Calculated properties

Compound; Space group; Theory; Lattice constant a [Å]; Unit-cell parameter b [Å]; Lattice parameter c [Å]; lab value
orthorhombic Ba4B11O20F; Cmc2_1; DFT (PBEsol); 18.862; 10.680; 8.622; a = 18.811, b = 10.715, c = 8.603 Å (296 K, diffraction, on the paper's own axes)